Calculated properties

At the PBEsol level, AlGa3P3As (R3m) ((11-20) in-plane biaxial strain of -3%) shows a V/N of 19.9 A^3/atom.
According to r²SCAN+SOC, InTe (I4/mcm) has a V/N of 33.3 A^3/atom. Experiment gives InTe (Fm-3m) a volume of 29.22 Å³/atom (diffraction).